We ran r2SCAN+rVV10, for the best-conducting or the mean polarisation on Ti$_{2}$O$_{3}$ (No. 71) and found that its energy of the lowest plasmon for the best-conducting or the mean polarisation is 2.75 eV.
When w-BAs is calculated with r2SCAN meta-GGA, the volume is 13.7 Å³/atom. Experimentally, BAs (F-43m) has a volume of 13.63 Å³/atom (diffraction).